Simulation summary

Task: estimate the PBEsol result for TaNbN in Cm.
Answer: V/N 13.1 Å^3/atom

Q: What does AM05 give for Br at the Se position (BrSe) (next to 4 Ca) in BaCa2MgSe4 in Cmcm (site fraction 1/16) (remark: doubtful: it includes the strain energy of another functional's geometry)?
A: The ΔE_sub is 0.48 eV.

Q: What does PET-OMat-S (machine-learned potential) give for Y3Te2S2 in C2/m?
A: The Voigt–Reuss–Hill shear modulus is 27.12 GPa, the Young's modulus E in the Hill approximation is 68.80 GPa, the Hill-averaged Poisson ratio is 0.269, the polycrystalline P-wave velocity is 4.156 km s⁻¹, the transverse acoustic velocity vT in polycrystalline form is 2.338 km s⁻¹ and the θD^el is 255.0 K.

Task: estimate the r2SCAN result for Sc2Zr3C4 in C2/m.
Answer: ΔEf -0.91 eV atom⁻¹

Q: What does PBEsol give for a neutral Fe-site vacancy (VFe) in CaFeOSe in Pnma (cell size N_atoms = 32) (remark: doubtful: the moment doesn't fit the electron count, so bands are partly filled on this k-mesh)?
A: The total magnetization of the cell is 3.552 Bohr magnetons and the largest on-site spin moment is 3.224 Bohr magnetons.

Task: estimate the HSE06 result for a neutral Al-on-Ta antisite defect (AlTa) in Ta2Zn3Al3 in Pmmm (32-atom supercell, referenced to the pure elements) (remark: doubtful: it includes the strain energy of another functional's geometry).
Answer: E_f 1.72 eV

Task: estimate the PBEsol result for Zn at the Sn position (ZnSn) (6-fold site) in Ir2PdSn4 in R-3m (site fraction 1/16).
Answer: density of states within about 0.4 eV of the Fermi energy 0.436 states/eV per atom

Q: What does HSEsol give for a neutral P-site vacancy (VP) in CaPtP in P-3m1 (cell size N_atoms = 54)?
A: The density of states within about 0.4 eV of the Fermi energy is 0.436 states/eV per atom.

Q: What does HSE06 give for the (100) facet of Mg5In in Amm2 (9.7-Å-thick slab)?
A: The calculated bandgap is 0.00 eV.

Task: estimate the HSE06 result for the (10-10) facet of MgAl2B6 in P6/mmm (18.2-Å-thick slab).
Answer: density of states within about 0.2 eV of the Fermi energy 0.110 states/eV per atom

Q: What does PBEsol give for the (001) facet of BaCaSn in Pnma (19.1-Å-thick slab)?
A: The surface energy γ is 0.60 J/m².

Q: What does r2SCAN give for NaCNS in Pnma?
A: The V/N is 18.8 Å^3/atom.
Experimentally, NaCNS (Pnma) has a volume of 19.36 Å³/atom (diffraction).

Task: estimate the r2SCAN result for Ga4AlIn5P4Sb6 in Cm.
Answer: calculated bandgap 0.20 eV

Task: estimate the vdW-DF-C09 result for MoN in Pm-3m.
Answer: density of states within about 0.4 eV of the Fermi energy 0.366 states/eV per atom

Q: What does MACE-MPA-0 (machine-learned potential) give for Co2CuAl3 in P4/mmm?
A: The bulk modulus is 167 GPa.

Q: What does PBEsol+DMFT give for Ru2Rh2Co5Pt in C2/m?
A: The highest long-lived on-site d-electron moment in the paramagnetic (PM) phase is 0.939 Bohr magnetons, the maximum short-time (τ = 0) d-shell moment is 1.695 Bohr magnetons and the quasiparticle mass renormalisation is 1.910.

Task: estimate the PBEsol result for the (010) surface of SnGeTe2 in Cm (4.3 Å film).
Answer: ionization potential (IP) 4.44 eV

Task: estimate the r2SCAN result for Ta at the Ru position (TaRu) in Ru2Al3 in I4/mmm (site fraction 1/10).
Answer: ΔE_sub 1.91 eV

Q: What does r2SCAN give for Nb2CoIr in Pmn21 (remark: doubtful: the cell and its end members may not have kept one structure)?
A: The ΔH_mix relative to NbCo (Pnma) and NbIr (Pnma) is 16.21 meV per atom.

Q: What does r2SCAN give for the (11-20) facet of B5SbAs4 in R3m (3.4-Å-thick slab)?
A: The avg. NN distance rNN is 1.994 angstrom, the separation of the film's two opposite outermost atomic planes is 2.534 angstrom and the minimum interatomic distance is 1.963 angstrom.

Q: What does r2SCAN+D3(BJ)+SOC give for a neutral Se vacancy (3-fold site) in BaCu4Se3 in Cmcm (32-atom cell, from the pure elements) (remark: doubtful: it includes the strain energy of another functional's geometry)?
A: The E_f is 2.79 eV.

Task: estimate the PBEsol result for RuCo2GeSi2 in P4mm.
Answer: bulk modulus 208 GPa

Task: estimate the TM result for the (101) surface of W3RuIr2 in P4/mmm (10.7 Å film).
Answer: density of states within about 0.2 eV of the Fermi energy 0.855 states/eV per atom

Task: estimate the PET-OMat-S (machine-learned potential) result for Nb at the Cu position (NbCu) in CuPN2 in I-42d (site fraction 1/10).
Answer: ΔE_sub 2.58 eV

Q: What does vdW-DF3-opt1 give for a neutral Mo-on-Nb antisite defect (MoNb) (next to 4 Mo and 4 W) in Nb3W2Mo in P4mm (cell size N_atoms = 24)?
A: The density of states within about 0.4 eV of the Fermi energy is 0.612 states/eV per atom.

Q: What does HSE06 give for a film with its surfaces parallel to the (001) planes of Y5GeTe4 (thickness ≈ 9 Å, La substituted for the outermost Y)?
A: The density of states within about 0.2 eV of the Fermi energy is 0.367 states/eV per atom.

Task: estimate the optB88-vdW result for Br at the Se position (BrSe) in TaMoS3Se in R3m (site fraction 1/4).
Answer: density of states within about 0.4 eV of the Fermi energy 0.451 states/eV per atom

Q: What does PBEsol give for a neutral Si-site vacancy (VSi) in MgZnSiO4 in C2/m (28-atom supercell, referenced to the pure elements)?
A: The E_f is 13.36 eV.

Q: What does r2SCAN+D3(BJ) give for C substituting for S in Zr2PS2 in R-3m (1 in 14)?
A: The ΔE_sub is 3.74 eV.

Q: What does SevenNet-0 (machine-learned potential) give for the (0001) surface of Ni3Sn-type La3Al in P63/mmc (5.4 Å film)?
A: The surface energy γ is 0.45 J/m².

Q: What does SCAN+rVV10 give for the (110) facet of SrPdTe in I41md (9.4-Å-thick slab) (remark: doubtful: it includes the strain energy of another functional's geometry)?
A: The surface energy γ is 0.68 J/m².

Q: What does LDA give for Mg4La2PtCu in Amm2?
A: The V/N is 21.9 Å^3/atom.